First-principles data

Sc3InO2 [Pmmn], (012) surface | r2SCAN | work function 3.7 eV
Pd$_2$LaLi$_3$ [C2/m], (1 0 0) slab | r2SCAN | work function 3.2 eV
Tb4CuS3 [Cmmm], (201) surface | r2SCAN | work function 2.9 eV
YPdCd2 [Cmcm], (112) surface | r2SCAN | work function 3.9 eV
TaBSe [R$\bar{3}$m], (0001) slab | r²SCAN+rVV10 | work function 4.9 eV
PtCo$_4$ [P2$_1$/m], (2 1 $\bar{1}$) slab | r²SCAN+rVV10 | work function 5.0 eV
La$_3$N$_2$ [P$\bar{3}$m1], (0001) slab | r²SCAN+rVV10 | work function 3.6 eV
OsAl [Pm-3m], (110) surface | r²SCAN+rVV10 | work function 5.0 eV
GaZr$_2$Sb$_3$ [P$\bar{4}$m2], (1 1 1) slab | r2SCAN | work function 4.4 eV
Rh$_3$CeB [Pm$\bar{3}$m], (2 2 1) slab | r²SCAN+rVV10 | work function 3.9 eV
Zr3Zn [I4/mmm], (112) surface | PBEsol | work function 4.1 eV
Ti3SiC2 [P63/mmc], (10-12) surface | r2SCAN | work function 3.5 eV [experiment: Ti3SiC2 (P63/mmc): work function = 5.07 eV]
Pd$_4$BaB [Pnma], (0 1 1) slab | r2SCAN | work function 2.5 eV
Zn$_2$Zr$_4$S [C2/m], (2 0 $\bar{3}$) slab | r2SCAN | work function 3.8 eV
Zr$_3$As [P4$_2$/n], (1 2 0) slab | r2SCAN | work function 3.5 eV
fcc Rh, (1 1 0) slab | r²SCAN+rVV10 | work function 4.6 eV [experiment: work function = 4.8 eV ((110) face)]